ordered Si₀.₅Ge₀.₂₅Sn₀.₂₅ (P3m1), neutral tin-on-germanium antisite defect, 36-site supercell / DFT-PBEsol / N(E) within ~0.4 eV of EF: 0.085 states/eV per atom
Nb2WVO8 (P2/m), F substituting for O (next to 1 Nb and 2 V), 12.5% F / DFT-r2SCAN (remark: doubtful: the cell's symmetry or starting geometry may have kept it from a lower structure) / N(E) within ~0.4 eV of EF: 0.364 states/eV per atom / spin polarization around the Fermi energy: 30.44 % / net μ_spin per cell: 1.32 μ_B / highest spin magnetic moment among all atomic sites: 1.350 μ_B
LiBa₃N (P6₃/mmc), indium-for-lithium substitution, 1 out of 6 / DFT (LDA) / N(E) within ~0.4 eV of EF: 0.801 states/eV per atom
TaWSi₄ (C2/m) / DFT-r2SCAN / N(E) within ~0.4 eV of EF: 0.236 states/eV per atom
LaCo₂Ge (R-3m), neutral germanium vacancy, 32-site supercell / DFT (LDA) / N(E) within ~0.4 eV of EF: 1.018 states/eV per atom
HfZr2WO8 (P-4m2) / r2SCAN+D3(BJ) / N(E) within ~0.4 eV of EF: 0.284 states/eV per atom / mixing enthalpy with respect to P-4m2 Hf₃WO₈ and P-4m2 Zr₃WO₈: -0.528 meV/atom
NaMnP (P4/nmm) / DFT-PBEsol / N(E) within ~0.4 eV of EF: 0.585 states/eV per atom / spin polarization around the Fermi energy: -29.42 % / highest spin magnetic moment among all atomic sites: 1.321 μ_B; vs measured: ordered moment = 3.63 μB (for Mn, at 15 K, by neutron diffraction)
ZrNb₃C₄ (R-3m), neutral carbon self-interstitial, 32-site supercell / revTPSS / N(E) within ~0.4 eV of EF: 0.317 states/eV per atom
HfB₂ (P-3m1), neutral nitrogen in an interstitial position, 54-site supercell / DFT-PBE / N(E) within ~0.4 eV of EF: 0.120 states/eV per atom
Li₂CuP (P6₃/mmc) / DFT-PBE / N(E) within ~0.4 eV of EF: 0.083 states/eV per atom
NbTiC₂ (P4/mmm) / DFT-r2SCAN / N(E) within ~0.4 eV of EF: 0.297 states/eV per atom
NaLiAg6 (C2/m), neutral Ag-on-Na antisite, 32-atom cell / DFT-PBEsol / N(E) within ~0.4 eV of EF: 0.277 states/eV per atom
ordered Sn₀.₄Si₀.₆ (C2/m), antimony-for-tin substitution (next to 1 Si and 3 Sn), 1 out of 12 / BLYP / N(E) within ~0.4 eV of EF: 0.182 states/eV per atom
NbTiS₄ (P-6m2) / r2SCAN+D3(BJ) / N(E) within ~0.4 eV of EF: 0.481 states/eV per atom
HfNiSi₂ (Pmn2₁), palladium-for-nickel substitution, x_Pd = 25% / DFT-PBEsol / N(E) within ~0.4 eV of EF: 0.311 states/eV per atom
Ti₄C₃N (Pm-3m) / vdW-DF / N(E) within ~0.4 eV of EF: 0.241 states/eV per atom
Mo₆RuNi (Pm-3) / DFT-PBEsol / N(E) within ~0.4 eV of EF: 1.111 states/eV per atom
Td-WTe₂, neutral tungsten vacancy (site 1 of 2), 24-site supercell / rev-vdW-DF2 / N(E) within ~0.4 eV of EF: 0.433 states/eV per atom
C15 CaIr2 (Fd-3m), neutral Ir-on-Ca antisite, 24-atom cell / DFT-PBE / N(E) within ~0.4 eV of EF: 0.946 states/eV per atom
Ta₅Ge₃ (Fmmm), neutral tantalum vacancy (4-fold site), 32-site supercell / WC / N(E) within ~0.4 eV of EF: 0.393 states/eV per atom
ScNi₆C₂Te₂ (Pm) / DFT-r2SCAN / N(E) within ~0.4 eV of EF: 0.523 states/eV per atom
pyrite-type PtBi2 (Pa-3) / DFT-PBE (remark: doubtful) / N(E) within ~0.4 eV of EF: 0.352 states/eV per atom
ordered Bi₂P₂Te₀.₅S₂.₅ (P2/m) / DFT-PBE / N(E) within ~0.4 eV of EF: 0.345 states/eV per atom
MoN (P3m1), neutral oxygen in an interstitial position, 36-site supercell / r2SCAN+rVV10 / N(E) within ~0.4 eV of EF: 0.423 states/eV per atom
ordered Ta₀.₅Nb₀.₅Ru₃ (C2/m), neutral ruthenium vacancy (next to 1 Nb, 8 Ru and 3 Ta), 32-site supercell / r2SCAN+SOC / N(E) within ~0.4 eV of EF: 1.009 states/eV per atom
Au₂Ag₇In₂Sn (Amm2) / DFT-r2SCAN / N(E) within ~0.4 eV of EF: 0.253 states/eV per atom
ordered NaZn₀.₅Hg₀.₅H₃ (Fm-3m) / DFT (LDA) / N(E) within ~0.4 eV of EF: 0.107 states/eV per atom
RuCuAl₂ (P4/mmm), silicon-for-aluminum substitution, 1 out of 16 / DFT-PBEsol / N(E) within ~0.4 eV of EF: 0.394 states/eV per atom
VNiSi (F-43m) / DFT-PBE (remark: doubtful) / N(E) within ~0.4 eV of EF: 0.952 states/eV per atom / spin polarization around the Fermi energy: 73.73 %
ordered Ga₂SeS₀.₅Te₁.₅ (Cm) / PBE+D3(BJ) / N(E) within ~0.4 eV of EF: 0.248 states/eV per atom / mixing enthalpy with respect to Cm Ga₄Se₃Te₃ and Cm Ga₄S₃Te₃: -12.47 meV/atom
LaIr₃B₂ (P6/mmm), barium-for-lanthanum substitution, x_Ba = 25% / WC / N(E) within ~0.4 eV of EF: 0.311 states/eV per atom
NbWS3Se, neutral Nb vacancy in a sheet, 36-atom cell / DFT (LDA) (remark: doubtful) / N(E) within ~0.4 eV of EF: 0.501 states/eV per atom